Simulation summary

Within PET-OMat-S (machine-learned potential), PdCu₂PtLa₄ (Pmm2) is found to have a compression modulus of 59 GPa.

Within r2SCAN meta-GGA, chalcopyrite CuBSe₂ (at a pressure of 12 GPa) is found to have an average volume per atom of 15 A^3/atom.

InB3AsSb3 (Amm2) was studied in PBEsol+D3(BJ) (remark: doubtful: it includes the strain energy of another functional's geometry), where its ΔH_f equals 0.4 eV per atom.

Within SCAN, tetragonal beta-Bi₂O₃ (+0.5% isotropic strain within the (001) plane) is found to have a hole effective mass (harmonic mean over directions) of 2.130 m0.

Sc4InSnC2 (P-6m2) was studied in WC, where its electronic density of states near the Fermi level (within about 0.2 eV) equals 0.460 states/eV per atom.

Within PET-MAD-S 1.6 (machine-learned potential), Hg₂Pb₃Te₅ (R3̄m) (remark: without LO-TO splitting) is found to have an ω_max(Γ) of 108 1/cm.

AlCu₄Y₅ (P4/mmm) (in the unit cell of Sc₅Cu₄Al) was studied in GGA-PBEsol, where its elastic constant C33 equals 192.7 GPa, its elastic constant C44 equals 73.31 GPa, its Poisson's ratio (Voigt–Reuss–Hill average) equals 0.348, its aggregate compressional wave velocity V_P equals 5.576 km s⁻¹, its transverse wave speed c_T in a polycrystalline solid equals 2.695 km s⁻¹ and its Debye temperature from elastic wave velocities equals 350.5 K.

Within r2SCAN meta-GGA, VHf₂B₆ (P6/mmm) is found to have an electronic density of states near the Fermi level (within about 0.2 eV) of 0.352 states/eV per atom, a VRH shear modulus G of 228.0 GPa, a Young's modulus E in the Hill approximation of 531.2 GPa, an elastic constant C11 of 615.5 GPa, an elastic constant C12 of 79.62 GPa and an elastic constant C13 of 148.2 GPa.

Within r2SCAN meta-GGA, TiSrH₄ (R3̄m) (at a pressure of 6 GPa) is found to have a volume strain ε_V of -7.183 %.

Within PET-MAD-S 1.6 (machine-learned potential), Cu2In3Bi2 (C2/m) is found to have an average volume per atom of 23 A^3/atom.

Mn₃TaHf₂ (R3̄m) was studied in optB86b-vdW, where its net magnetization equals 0.3 Bohr magnetons per atom.

Within RPA@r2SCAN, TeO2 (C2/c) is found to have a ΔH_f of -1.1 eV per atom. In experiments on TeO2 (P43212), the formation enthalpy is -322.7 kJ/mol (298.15 K).

Cl (P21/c) was studied in G0W0+BSE, where its E_B of the lowest-lying direct exciton equals 1.744 eV and its BSE refractive index at 589 nm equals 1.967.

Within DFT-LDA, Ag₃Au₈ (C2/m) (-1.5% isotropic strain within the (001) plane) is found to have an electronic density of states near the Fermi level (within about 0.4 eV) of 0.275 states/eV per atom.

Within LDA (VWN), HgCaGe (Pnma) (remark: doubtful: it includes the strain energy of another functional's geometry) is found to have a relative energy E_rel (reference: P63/mmc structure) of -23.15 meV/atom.

Ti₃MgN (Pm3̄m) was studied in r2SCAN+SOC, where its electronic density of states near the Fermi level (within about 0.2 eV) equals 0.629 states/eV per atom.